Simulation summary

| Crystal | Symmetry | System | Method | Remark | Result | experimental value |
|---|---|---|---|---|---|---|
| CsGdHgSe3 | Cmcm | - | rev-vdW-DF2 | - | a-axis lattice constant 4.288 Å; lattice parameter b 15.830 Å; lattice constant c 11.101 Å | a = 4.238, b = 15.73, c = 11.011 Å (153 K, diffraction, on the paper's own axes) |
| ferroelectric lithium niobate | R3c | - | RPBE | - | a-axis lattice constant 5.252 Å; lattice constant c 14.186 Å | a = 5.148 Å (trigonal, single crystal) |
| orthorhombic palladium disulfide | - | - | r2SCAN+rVV10 | - | E_form -0.34 eV per atom | formation enthalpy -19.4 kcal/mol (298 K) |
| lutetium manganite | P6₃cm | - | r2SCAN | - | net spin moment 0.27 Bohr magnetons per atom | - |
| Zn3In2S6 | P3m1 | - | B3LYP | - | cell volume per atom 22.9 Å³ per atom | volume 22.29 Å³/atom (diffraction) |
| γ-copper(I) bromide | F4̄3m | - | optB88-vdW | - | E_form -0.27 eV per atom | formation enthalpy -105 kJ/mol, or -0.544 eV/atom (cubic) |
| O'3-sodium nickel oxide | C2/m | - | r2SCAN | - | a-axis lattice constant 5.332 Å; lattice parameter b 2.826 Å; lattice constant c 5.544 Å; angle β between lattice vectors a and c 110.92 ° | a = 5.319, b = 2.845, c = 5.583 Å (Rietveld refinement of powder X-ray and neutron diffraction, on the paper's own axes) |
| CsSbS₂ | P2₁/c | after r2SCAN+rVV10 structural relaxation | G0W0@r2SCAN, plus r2SCAN's shift by spin-orbit coupling | - | computed smallest valence-to-conduction band separation at the same k-point 3.26 eV | - |
| szomolnokite (FeSO₄·H₂O) | - | - | revTPSS, Reuss's bound, as under hydrostatic pressure | - | bulk elastic modulus 39 GPa | bulk modulus 45.2 GPa (high-pressure XRD) |
| GaYBa₂Te₅ | Cmc2₁ | - | B3LYP | - | a-axis lattice constant 4.545 Å; lattice parameter b 21.025 Å; lattice constant c 14.538 Å | a = 4.441, b = 20.035, c = 14.053 Å (153 K, diffraction, on the paper's own axes) |
| TlTaS3 | Pnma | - | r2SCAN | - | a-axis lattice constant 9.336 Å; lattice constant c 14.455 Å | a = 9.228, b = 3.503, c = 14.209 Å (diffraction, on the paper's own axes) |
| niter (potassium nitrate) | - | - | PBE | - | electronic part of the relative permittivity (εel) 2.05 | - |
| K₄Si₂₃ clathrate | - | - | optB88-vdW | - | cell volume per atom 20.5 Å³ per atom | volume 20.24 Å³/atom (diffraction) |
| hafnium tin carbide MAX phase | P6₃/mmc | - | vdW-DF-cx | - | cell volume per atom 17.0 Å³ per atom | - |
| scheelite-type barium tungstate | - | - | vdW-DF3-opt2 | without LO-TO splitting | highest-frequency Γ mode without LO–TO splitting 912 cm⁻¹ | highest zone-centre phonon 926 cm⁻¹ (scheelite, single crystal, 300 K, Raman scattering) |
| wurtzite beryllium oxide | P6₃mc | - | HSEsol | without LO-TO splitting | highest-frequency Γ mode without LO–TO splitting 907 cm⁻¹ | highest zone-centre phonon 1097 cm⁻¹ (bromellite, Raman) |
| cerium monosulfide | Fm3̄m | - | r2SCAN | in its own antiferromagnetic order | net spin moment 0.00 Bohr magnetons per atom | - |
| sodium hydride | Fm3̄m | with r2SCAN cell and atomic positions | AFQMC | - | cohesive energy per atom 2.04 eV per atom | cohesive energy 1.98 eV per atom |
| zinc-blende CuCl | F-43m | - | HSEsol | - | static εr 5.9 | static permittivity 9.8 |
| diamond-cubic Ge | Fd-3m | - | r2SCAN+rVV10 | - | static εr 17.0 | static permittivity 15.8 (cubic) |
| copper diphosphide | P2₁/c | - | vdW-DF2 | it relaxed far from the starting structure | computed band gap 0.47 eV | band gap 1.55 eV (optical absorption edge at room temperature) |
| NdGaO3 | Pnma | - | r2SCANh | - | cell volume per atom 11.5 Å³ per atom | volume 11.44 Å³/atom (diffraction) |
| L12 Pd₃La | Pm3̄m | - | r2SCAN | - | cohesive energy per atom 4.88 eV per atom | - |
| Hg7InS6Cl5 | P-1 | - | revTPSS | - | a-axis lattice constant 7.557 Å; lattice parameter b 10.755 Å; lattice constant c 13.921 Å; interaxial angle alpha 109.80 °; angle β between lattice vectors a and c 106.48 °; unit cell angle ∠(a, b) 92.35 ° | - |